{"formula": "tetragonal ordered MgSn0.5Ge0.5P2", "sg": "No. 82", "xc": "HSE06", "mean electron mass [electron masses]": 0.40}
{"formula": "tetragonal NiFe2ZnN", "sg": "No. 123", "xc": "MACE-MPA-0 (machine-learned potential)", "lowest optical phonon at the zone centre (negative if imaginary) [cm⁻¹]": 91.06}
{"formula": "trigonal SrGaAs", "sg": "No. 156", "xc": "r²SCAN", "lowest optical phonon at the zone centre (negative if imaginary) [cm⁻¹]": 118.0, "mean lattice thermal conductivity at 300 K [W/(m K)]": 5.261, "lattice thermal conductivity across the c axis at 300 K [W/(m K)]": 5.611, "lattice thermal conductivity along the c axis at 300 K [W/(m K)]": 4.562, "mean lattice thermal conductivity at 300 K with a single isotope of each element [W/(m K)]": 5.281}
{"formula": "monoclinic Ti2Ni3", "sg": "No. 12", "xc": "MACE-MPA-0 (machine-learned potential)", "shear modulus (Hill average) [GPa]": 54.22, "Young's modulus (Hill average) [GPa]": 144.2, "Poisson's ratio (Hill average)": 0.330, "longitudinal speed of sound in a polycrystal [km/s]": 5.510, "transverse speed of sound in a polycrystal [km/s]": 2.778, "elastic Debye temperature [K]": 395.9}
{"formula": "trigonal ordered Mg0.125Zn0.875S0.625Se0.375", "sg": "No. 156", "xc": "optB88-vdW", "volume [Å³ per atom]": 22.1}
{"formula": "WMo3SSe7", "sg": "P3m1", "case": "at 6 GPa", "xc": "r2SCAN+D3(BJ)", "volume [Å³ per atom]": 18.4}
{"formula": "orthorhombic CaO3", "sg": "No. 41", "xc": "GGA-PBEsol", "hole mass (harmonic mean over directions) [m_e]": 1.924, "shear modulus (Hill average) [GPa]": 26.79, "Young's modulus (Hill average) [GPa]": 72.17, "Poisson's ratio (Hill average)": 0.347, "longitudinal speed of sound in a polycrystal [km/s]": 6.118}
{"formula": "InB3As4", "sg": "R3m", "case": "at 10 GPa", "xc": "HSE06", "density of states within about 0.2 eV of the Fermi level [states/eV per atom]": 0.139}
{"formula": "tetragonal MnCoAl", "sg": "No. 129", "xc": "vdW-DF", "calculated band gap [eV]": 0.00}
{"formula": "tetragonal AlLa2", "sg": "No. 123", "xc": "r2SCAN+D3(BJ)", "density of states within about 0.2 eV of the Fermi level [states/eV per atom]": 0.917}
{"formula": "AlGeS2", "sg": "R-3m", "xc": "PET-OMAD-S (machine-learned potential)", "remark": "without LO-TO splitting", "top optical phonon [cm⁻¹]": 440}
{"formula": "trigonal Pb2MnI6", "sg": "No. 162", "xc": "LDA", "bulk modulus [GPa]": 20}
{"formula": "orthorhombic MgCd2SSe2", "sg": "No. 71", "xc": "mTASK", "hole mass (harmonic mean over directions) [m_e]": 0.575}
{"formula": "tetragonal ordered HgSn0.5Ge0.5P2", "sg": "No. 82", "xc": "HSE06", "calculated band gap [eV]": 0.59}
{"formula": "2H-tantalum(IV) sulfide", "case": "(0001) in-plane biaxial strain of -3%", "lab value": "unstrained TaS2 (2H, P63/mmc): highest zone-centre phonon = 404 cm⁻¹ (single crystal, 300 K, Raman spectroscopy)", "xc": "rVV10", "remark": "without LO-TO splitting", "top optical phonon [cm⁻¹]": 390}
{"formula": "orthorhombic ScPdAgZn", "sg": "No. 44", "xc": "GGA-PBEsol", "volume [Å³ per atom]": 16.2}
{"formula": "InGaAl2Sb4", "sg": "I-4", "xc": "PET-OMat-S (machine-learned potential)", "bulk modulus [GPa]": 46}
{"formula": "rhombohedral potassium niobium oxide", "case": "(0001) in-plane biaxial strain of +1%", "xc": "r²SCAN", "strain normal to the (0001) plane [%]": -0.495}
{"formula": "orthorhombic ordered Ba0.5Sr0.5CaSn", "sg": "No. 31", "xc": "PET-MAD-S 1.6 (machine-learned potential)", "volume [Å³ per atom]": 36.5}
{"formula": "trigonal B4P2AsSb", "sg": "No. 156", "xc": "r²SCAN", "hole mass (harmonic mean over directions) [m_e]": 0.320}
{"formula": "hexagonal titanium(II) sulfide", "sg": "No. 187", "case": "[1-100], [0001] shear strain component = +0.75%", "xc": "GFN1-xTB (tight binding)", "remark": "without LO-TO splitting", "top optical phonon [cm⁻¹]": 288}
{"formula": "tetragonal Sc2MoSi5", "sg": "No. 107", "xc": "MS-PBEl", "remark": "doubtful: it includes the strain energy of another functional's geometry", "energy of formation [eV per atom]": -0.15}
{"formula": "spinel magnesium gallate", "sg": "No. 227", "xc": "HSE06", "volume [Å³ per atom]": 10.3}
{"formula": "tetragonal Au3Mn2", "sg": "No. 139", "xc": "LDA (VWN)", "remark": "not the ground state", "density of states within about 0.2 eV of the Fermi level [states/eV per atom]": 0.496, "spin polarisation near the Fermi level [%]": -33.61, "largest spin moment on one atom [μB]": 3.772}